CsAuTe in Cmcm, #63
functional: LDA
remark: doubtful
m_e*: 0.45 m₀

3R-TaS2 in R3m
functional: HSE06+D3(BJ)
average volume per atom: 18.2 Å3/atom
experiment: TaS2 (Fmm2): volume 35.06 Å³/atom (diffraction)